{"formula": "quaternary Heusler CrFeCoGe", "sg": "F-43m", "xc": "HSE12s", "calculated bandgap energy [eV]": 0.00}
{"formula": "EuNiPb3", "sg": "I4mm", "xc": "BEEF-vdW", "net spin moment [μB per atom]": 1.40}
{"formula": "In₃Ga₂N₂As₃", "sg": "Cm, monoclinic", "xc": "DFT-HSE06", "calculated bandgap energy [eV]": 0.00}
{"formula": "BaCu₂O₂", "sg": "I4₁/amd, tetragonal", "xc": "rigid-ion Morse (force field)", "remark": "doubtful: it relaxed to a cell whose proportions differ from the given one's by over 8%", "cell volume per atom [Å^3/atom]": 16.0, "experiment": "volume 16.48 Å³/atom (diffraction)"}
{"formula": "Al4As3Sb", "sg": "I-42m", "xc": "MACE-MPA-0+D3(BJ) (machine-learned potential)", "cell volume per atom [Å^3/atom]": 24.0}
{"formula": "Sr2NiO4", "sg": "Fd-3m", "xc": "DFT-PBEsol", "calculated bandgap energy [eV]": 0.00}
{"formula": "C₄H₄N₂O₃", "sg": "P1̄, triclinic", "xc": "r2SCAN+D4", "CBM effective mass [m₀]": 2.44}
{"formula": "Ca₂BO₃F", "sg": "R3̄c, rhombohedral", "xc": "DFT-r2SCAN", "bulk modulus B_0 [GPa]": 56}
{"formula": "La4Pb2O", "sg": "I4/mmm", "case": "-2.4% uniaxial strain along [100]", "xc": "DFT-r2SCAN", "near-Fermi-level density of states (DOS, window half-width ≈ 0.2 eV) [states/eV per atom]": 1.104, "total energy per atom referenced to zero strain [meV per atom]": 4.448, "stress along the uniaxial loading direction (positive for tension) [GPa]": -2.180}
{"formula": "Sr₂AgAl", "sg": "P2₁/m, monoclinic", "xc": "BEEF-vdW", "near-Fermi-level density of states (DOS, window half-width ≈ 0.2 eV) [states/eV per atom]": 0.724}
{"formula": "orthorhombic germanium selenide", "case": "ε_[010] = -1.5%, uniaxial", "xc": "r2SCAN+rVV10", "a-axis length [Å]": 11.02, "cell parameter along the b axis [Å]": 3.747, "c [Å]": 4.602, "theoretical density [g/cm^3]": 5.299, "average nearest-neighbor distance [Å]": 2.550, "min. Se–1NN distance [Å]": 2.550, "experiment": "GeSe (Pnma): a = 10.818, b = 3.833, c = 4.388 Å (powder XRD, on the paper's own axes); unstrained GeSe (orthorhombic, Pnma): density 5.52 g/cm³"}
{"formula": "Li₃AcBi₂", "sg": "P3̄m1, trigonal", "xc": "SevenNet-l3i5 (machine-learned potential)", "remark": "without LO-TO splitting", "ω_max(Γ) [cm⁻¹]": 336}
{"formula": "C₁₂H₆N₂O₂S₂", "sg": "P2₁/c, monoclinic", "case": "at 2 GPa", "xc": "GW (G0W0@r2SCAN)", "calculated bandgap energy [eV]": 2.27}
{"formula": "HfZrSbAs", "sg": "P3̄m1, trigonal", "xc": "DFT-HSE06", "remark": "doubtful: it includes the strain energy of another functional's geometry", "formation energy per atom [eV/atom]": -1.06}
{"formula": "GdCuSTe", "sg": "R3̄m, rhombohedral", "case": "ε_[0001] = +1%, uniaxial", "xc": "DFT-PBEsol", "remark": "doubtful", "CBM effective mass [m₀]": 7.41}
{"formula": "LaNiO₆Cl", "sg": "P312, trigonal", "xc": "DFT-r2SCAN", "remark": "not the ground state", "θ_D from the mean sound velocity [K]": 476.6}
{"formula": "Ge₃S₅Se", "sg": "R3, rhombohedral", "xc": "rMS-RPBEl", "CBM effective mass [m₀]": 0.36}
{"formula": "Y4Au3Zn", "sg": "P4/mmm", "case": "-2% biaxial strain in the (001) plane", "xc": "DFT-HSE06", "near-Fermi-level density of states (DOS, window half-width ≈ 0.2 eV) [states/eV per atom]": 0.483, "mean biaxial stress (tension positive) [GPa]": -2.917}
{"formula": "TiCuAl", "sg": "Imma, orthorhombic", "xc": "OFR2", "remark": "doubtful: it includes the strain energy of another functional's geometry", "formation energy per atom [eV/atom]": -0.38}
{"formula": "Ti₅NbCu₆", "sg": "Immm, orthorhombic", "case": "same cell size and shape as Ti₅NbIr₆", "xc": "DFT-r2SCAN", "average nearest-neighbor distance [Å]": 2.601, "⟨d⟩ from the Cu site to its 13 NNs [Å]": 2.817}
{"formula": "MnFe₄Ni₁₅", "sg": "P4/mmm, tetragonal", "xc": "DFT-PBEsol", "formation energy per atom [eV/atom]": -0.08}
{"formula": "K₂IrCl₂Br₄", "sg": "I4/mmm, tetragonal", "xc": "DFT-r2SCAN", "theoretical density [g/cm^3]": 4.217, "average nearest-neighbor distance [Å]": 2.668, "a-axis length [Å]": 7.315, "c [Å]": 9.726, "⟨d⟩ from the K site to its 12 NNs [Å]": 3.587}
{"formula": "SrMg₂NiF₈", "sg": "P2/m, monoclinic", "xc": "DFT-PBEsol", "net spin moment [μB per atom]": 0.17}
{"formula": "LaAgIn5", "sg": "P4/mmm", "xc": "DFT-r2SCAN", "formation energy per atom [eV/atom]": -0.36}